We ran DFT (PBEsol) on Bi5As4Se [Immm] and found that its average volume per atom is 26.6 Å³/atom.

When Fe5Pt4Co [P4/mmm] is calculated with PBEsol+DMFT, the largest lasting magnetic moment of any d shell in the paramagnetic regime is 2.715 μ_B and the max. d-shell μ_inst is 2.900 μ_B.

We ran DFT (PBEsol) on RbReO4 [I4_1/a] ((100) in-plane biaxial strain of +2%) and found that its average volume per atom is 19.1 Å³/atom.

We ran DFT (r2SCAN) on hexagonal close-packed Ni ((10-10) in-plane biaxial strain of -1%) and found that its average volume per atom is 10.4 Å³/atom. As measured, unstrained Ni (Fm-3m) has a volume of 10.94 Å³/atom (diffraction).

When W3VSe8 [P-6m2] ((10-10) in-plane biaxial strain of +1.6%) is calculated with r2SCAN+D3(BJ), the max. atomic spin moment m_s is 1.088 μ_B.

We ran SevenNet-l3i5 (machine-learned potential) on Nb3MoN3 [Immm] and found that its shear modulus (VRH average) is 91.45 GPa, its isotropic Young's modulus in the Voigt–Reuss–Hill (VRH) scheme is 248.6 GPa, its Poisson's ratio (Voigt–Reuss–Hill average) is 0.359, its polycrystalline longitudinal sound velocity is 7.059 km/s, its shear sound speed (polycrystalline) is 3.310 km/s and its θ_D from elastic constants is 486.7 K.

When Co2B [I4/mcm] (AFM, alternating (001) planes) is calculated with DFT (PBEsol), the a-axis length is 4.901 Å, the lattice parameter c is 4.134 Å, the ρ is 8.607 g/cm3 and the ⟨d_NN⟩ is 2.090 Å. In the lab, Co2B (I4/mcm) shows a = 5.006 Å (295 K, powder XRD) and a density of 8.048 g/cm³ (X-ray).

We ran evGW@r2SCAN on Li2BaSiO4 [I-42m] ((100) in-plane biaxial strain of +2%, no out-of-plane cell relaxation) and found that its strong optical absorption onset E_onset at 10 μm⁻¹ is 8.782 eV, its optical reflectance for 589 nm light is 5.788 %, its index of refraction at 589 nm is 1.634, its extinction coefficient k at 589 nm is 0.000, its index of refraction at 193 nm is 1.778 and its extinction coefficient k at 193 nm is 0.000.

We ran DFT (PBEsol) on TiPt2 [I4_1/amd] and found that its ΔE_f is -0.88 eV per atom.

We ran DFT (PBEsol) on Al3GaBP5 [Cm] (uniaxial strain ∥ [001]: +2%) (remark: doubtful) and found that its conduction-band effective mass is 0.33 m0.

When Se2Te [C2] is calculated with HSE06+D3 (remark: doubtful: it relaxed to a cell whose proportions differ from the given one's by over 8%), the calculated E_gap is 1.60 eV.

We ran DFT (PBEsol) on InCdGaF6 [P312] and found that its average volume per atom is 16.9 Å³/atom.

When C8H2F4O4 [C2/m] (at 4.5 GPa) is calculated with DD-RSH-CAM, the calculated E_gap is 7.21 eV.

We ran PET-MAD-S 1.6+D3(BJ) (machine-learned potential) on Ba4SbTe2Cl [I4/mmm] and found that its shear modulus (VRH average) is 18.42 GPa, its isotropic Young's modulus in the Voigt–Reuss–Hill (VRH) scheme is 45.63 GPa, its C11 is 78.11 GPa, its C12 is 8.13 GPa, its C13 is 7.64 GPa and its C33 is 60.52 GPa.

We ran AM05 on Ti2W3Ni [C2] (at 8 GPa) and found that its calculated E_gap is 0.00 eV.

When TiMoCo6 [P-6m2] ((0001) in-plane biaxial strain of -1%) is calculated with DFT (PBEsol), the average DOS within approximately ±0.2 eV of the Fermi level is 0.896 states/eV per atom, the strain energy per atom is 4.338 meV/atom and the mean in-plane stress σ_∥ (positive = tensile) is -5.906 GPa.